Computed values

chalcopyrite CdSnAs2 in I-42d, (110) surface, 6.5 Å slab | DFT-PBE | ionization potential (IP) 5.01 eV
trigonal Pt4S2Se3Te3 in P3m1 | r2SCAN+D3(BJ) | electronic DOS in a window of about ±0.4 eV centered on the Fermi energy 0.278 states/eV per atom
monoclinic Sn2Ge2TeS5 in P21 | rVV10 | volumetric mass density 4.061 g/cm^3 | average nearest-neighbor distance 2.389 Å | a 6.984 Å | unit cell dimension b 10.63 Å | lattice parameter c 7.684 Å | conventional unit cell angle β 106.0 deg
rhombohedral Al3InAsSb3 in R3m, (11-20) surface, 13.0 Å slab | DFT-PBEsol | ionization potential (IP) 4.74 eV
trigonal WMoSe2Te2 in P3m1, neutral Se-on-Mo antisite, 24 atoms per supercell, pure elements as reference | PET-OMat-S (machine-learned potential) (remark: doubtful: it includes the strain energy of another functional's geometry) | formation energy 3.61 eV
monoclinic SnPbGe2Se4 in Pm | r2SCAN+rVV10 | mean atomic volume 25.6 Å^3/atom
tetragonal Zr2Ti3N5 in I4/mmm, C substituting for N (next to 1 Ti and 5 Zr), dopant: C, 20% | rSCAN | electronic DOS in a window of about ±0.4 eV centered on the Fermi energy 0.385 states/eV per atom
orthorhombic Hf2TiCN2 in Imm2, neutral C-on-N antisite (site 2 of 2), 30 atoms per supercell, pure elements as reference | WC (remark: doubtful: it includes the strain energy of another functional's geometry) | formation energy 2.23 eV
IrTe2 in P-3m1 | DFT-PBE | a 3.975 Å | lattice parameter c 5.509 Å | volumetric mass density 9.855 g/cm^3 | average nearest-neighbor distance 2.670 Å | minimum interatomic distance 2.670 Å [experimental value: a = 3.93, c = 5.393 Å (CdI2 type), density 10.3 g/cm³ (X-ray density)]
monoclinic Hf3C2N in C2/m, (100) surface, 6.8 Å slab | r2SCAN+rVV10 (remark: doubtful: it includes the strain energy of another functional's geometry) | surface energy σ 2.00 J/m²
β-Ga2O3 in C2/m, (100) surface, 6.0 Å film | PBE+D3 | electron affinity 4.78 eV [experimental value: electron affinity 4 eV (single crystal, (100) face, photoemission spectroscopy)]
HfTi3O8 in I-42m | DFT-PBE (remark: doubtful: it includes the strain energy of another functional's geometry) | formation energy -3.09 eV per atom